When NbNi4Rh (space group Cm, #8) is calculated with r2SCAN, the computed band gap Eg is 0.00 eV.
When SiS (space group Cmc2_1, #36) is calculated with HSE06, the computed band gap Eg is 0.96 eV.
We ran GW (G0W0 from r2SCAN) on sodalite-type Ca4Al6O12S (space group I-43m, #217) and found that its computed band gap Eg is 6.28 eV.
Experimentally, MgTe (F-43m) has a band gap of 3.5 eV (quoted in the Experimental column of Table 1). When zincblende MgTe is calculated with HSE06, the computed band gap Eg is 3.32 eV.
When GaAs (F-43m) is measured, the band gap is 1.4 eV (cubic, 298 K). When GaAs is calculated with DD-r2SCANH with spin-orbit coupling, the computed band gap Eg is 1.26 eV.
We ran HSE06 on Ca16ON8F7 (space group P-1, #2) and found that its computed band gap Eg is 0.92 eV.
Experiment gives Y2MgS4 (monoclinic) a band gap of 2.38 eV. We ran DD-RSH-CAM with spin-orbit coupling on Y2MgS4 (space group Pnma) and found that its computed band gap Eg is 4.17 eV.
When Lu15ScZr16O56 (space group C2, #5) is calculated with r2SCAN, the computed band gap Eg is 4.66 eV.
When In2ZrSe3 (space group P2_1/m, #11) (start: HSE06) is calculated with G0W0 from HSE06 with spin-orbit coupling, the computed band gap Eg is 0.59 eV.
When ordered Mg0.2Zn0.8S (space group P3m1, #156) is calculated with QSGW, the computed band gap Eg is 4.48 eV.
We ran HSEsol on Cs16Hg7SnI8Br24 (space group Cm, #8) and found that its computed band gap Eg is 2.71 eV.
When C4O2S4 (space group P2_1/c, #14) (start: r²SCAN) is calculated with GW (G0W0 from r2SCAN), the computed band gap Eg is 4.55 eV.
When Ba2Pd12Ge7 (space group P-6, #174) is calculated with r2SCAN, the computed band gap Eg is 0.00 eV.
When ZnIn2SiN4 (space group I-42m, #121) is calculated with G0W0 with spin-orbit coupling, the computed band gap Eg is 2.22 eV.
We ran HSEsol on Bi7NbSi8O28 (space group P1, #1) and found that its computed band gap Eg is 1.82 eV.
We ran HSE06+D3 on CuAuInGaTe4 (space group I-4) and found that its computed band gap Eg is 0.90 eV.